| compound | symmetry | observed | theory | theoretical band gap [eV] |
|---|---|---|---|---|
| rhombohedral aluminum vanadium sulfide Al2VS4 | No. 166 | - | r²SCAN+rVV10 | 0.9 |
| triclinic La4As2O4S5 | No. 1 | - | HSE06 hybrid DFT | 2.1 |
| rhombohedral K8Pd6SiSe12F6 | No. 166 | - | HSE06 hybrid DFT | 1.6 |
| rhombohedral lithium magnesium tin telluride Li2MgSn2Te4 | No. 166 | - | HSE06 hybrid DFT | 1.0 |
| MnP-type PdSi | Pnma | band gap = 0 eV (B31, a metal, no gap) | r2SCAN meta-GGA | 0.0 |
| rhombohedral PbNb2O6 | No. 160 | - | r²SCANh | 3.9 |
| KMgBi | P4/nmm | band gap = 0.02 eV (single crystal, 5.2 K, scanning tunnelling spectroscopy) | HSE06 hybrid DFT | 1.1 |
| cubic ordered InAs0.25P0.75 | No. 215 | - | DD-r²SCANH with spin-orbit coupling | 1.2 |
| hexagonal Ni3GeTe2 | No. 194 | - | r²SCAN+rVV10 | 0.0 |
| tetragonal SrCuBS4 | No. 82 | - | HSE06 hybrid DFT | 0.7 |
| tetragonal magnesium silver gold antimonide Mg4Ag3AuSb4 | No. 120 | - | HSE06 hybrid DFT | 0.2 |
| tetragonal Li2Ca2Sc3Ni4Zn3Sb7 | No. 119 | - | HSE06 hybrid DFT | 0.2 |